Computed values

At the DFT-HSE06 level, RaAg2SnSe4 in No. 23 shows a calculated band gap of 1.1 eV.

At the r2SCAN+rVV10 level, VGaO2 (11-20) in No. 166 (4.1 Å thick layer) shows a calculated band gap of 0.0 eV.

According to optB88-vdW, the (101) surface of La2Rh2Pd in P4/mbm (5.1 Å film) has a calculated band gap of 0.0 eV.

At the r2SCAN+D3(BJ) level, BaAsF (110) in No. 63 (8.5 Å thick layer) shows a calculated band gap of 0.0 eV.

According to WC, the (10-10) surface of Mg6Pt2Ag in P-3m1 (8.0 Å film) has a calculated band gap of 0.0 eV.

At the DFT-HSE06 level, RbK2SnSb3 (010) in No. 8 (4.3 Å thick layer) shows a calculated band gap of 0.6 eV.

At the r2SCAN+D3(BJ)+SOC level, VMo in No. 129 shows a calculated band gap of 0.0 eV.

At the DFT-HSE06 level, a (100)-cut slab of Au4Cu5Zn (around 13 Å in thickness, indices relative to the ordered structure's axes) shows a calculated band gap of 0.0 eV.

At the PBEsol+SOC level, a (0001)-cut slab of NbAu4 (approx. thickness: 12 Å, orientation: {111} (parent cubic basis), substitution: Ag for outermost Au) shows a calculated band gap of 0.0 eV.

According to LC-ωPBE, KSn2Se2S2 in No. 1 has a calculated band gap of 7.1 eV.

According to DFT (LDA), Ni4Al in No. 74 has a calculated band gap of 0.0 eV.

At the DFT-HSE06 level, VPd5Au2 (100) in No. 139 (3.9 Å thick layer) shows a calculated band gap of 0.0 eV.

At the HLE16 level, eta-uranium trioxide (100) (10.4 Å thick layer) shows a calculated band gap of 1.4 eV. Measurements on bulk UO3 (phase not stated) find a band gap of 2.3 eV.

According to DFT-HSE06, scheelite-type lutetium orthovanadate (101) (4.5 Å thick layer) has a calculated band gap of 5.2 eV. Experiment gives bulk LuVO4 (I41/amd) a band gap of 3.8 eV (single crystal).

At the DFT-PBEsol level, a (10-10)-cut slab of Sc3Pt2 (thickness ~12 Å, Pd replacing the outermost Pt atoms) shows a calculated band gap of 0.0 eV.

At the DFT-HSE06 level, LaPdAuSn2 (010) in No. 11 (9.2 Å thick layer) shows a calculated band gap of 0.0 eV.

According to DFT-r2SCAN, CaPtGe (001) in No. 14 (10.5 Å thick layer) has a calculated band gap of 0.0 eV.

At the DFT-HSE06 level, the (10-10) surface of Cu7Zn2 in P-62m (18.0 Å film) shows a calculated band gap of 0.0 eV.

At the AM05 level, YWN3 in No. 15 shows a calculated band gap of 2.3 eV.

According to rev-vdW-DF2, Nb5GaSn2 (100) in No. 15 (10.6 Å thick layer) has a calculated band gap of 0.0 eV. Measurements on bulk Nb5GaSn2 (I4/mcm) find a band gap of 0 eV (a metal, no gap).

According to r2SCAN+SOC, V2MoB4 (100) in No. 71 (6.0 Å thick layer) has a calculated band gap of 0.0 eV.

According to HSEsol, Mg2CdZn2S5 in No. 119 has a calculated band gap of 3.2 eV.

According to HSEsol, a (001) film of Ir2RhAl8 (about 11 Å thick (on the ordered crystal's own axes), with Ga for the outermost Al) has a calculated band gap of 0.0 eV.

According to DFT-HSE06, ZrNi3Ge2 (10-10) in No. 194 (3.4 Å thick layer) has a calculated band gap of 0.0 eV.